At the MACE-MPA-0 (machine-learned potential) level, As2 Ga1 In1 (space group No. 8) (+1.5% biaxial strain in the (001) plane) shows a volume per atom of 27.3 Å^3/atom.
At the HSE06 level, Al2 As1 Bi5 In4 (space group No. 156) shows a volume per atom of 34.5 Å^3/atom.
At the revM06 level, Ge1 La2 Mo1 O8 (space group No. 82) shows a calculated E_g of 6.06 eV.
According to rVV10, La2O2BrI (space group P4mm) has a highest Γ-point phonon frequency of the simulation cell of 509.6 cm⁻¹.
According to PBEsol, Ge1 O8 Si3 (space group No. 81) has an enthalpy of formation of -2.55 eV atom⁻¹.
At the HSE06 level, Al1 Fe1 H6 (space group No. 148) shows a lowest zone-center optical phonon frequency (negative if imaginary) of 221.2 cm⁻¹.
According to SevenNet-0+D3(BJ) (machine-learned potential), As1 Ba2 O6 Ta1 (space group No. 225) (remark: without LO-TO splitting) has a top zone-centre optical mode of 735 cm⁻¹.
In the lab, Nb3In (Pm-3n) at ambient pressure shows a volume of 18.64 Å³/atom (diffraction). At the PET-MAD-S 1.6 (machine-learned potential) level, A15 Nb3In (at 12 GPa) shows a volume per atom of 17.4 Å^3/atom.
According to r2SCAN, Au1 Pd4 (space group No. 69) has an a-axis lattice constant of 3.944 Å, a b lattice parameter of 3.941 Å, a cell length c of 19.86 Å, a crystal density of 13.40 g/cm^3, an average nearest-neighbor distance of 2.767 Å and an average distance from Au to its 12 nearest neighbors of 2.830 Å.
According to SOGGA, Al3 B1 P3 Sb1 (space group No. 38) has a lowest zone-center optical phonon frequency (negative if imaginary) of 76.58 cm⁻¹.
Experimentally, SrZnO2 (Pnma) has a band gap of 3.95 eV (nanostructure, optical absorption edge). According to SCAN+rVV10, strontium zinc oxide (space group No. 166) has a calculated direct band gap of 3.332 eV.
At the optB88-vdW level, calcium pyrovanadate (space group No. 12) (remark: doubtful) shows an electron band mass of 1.98 m₀.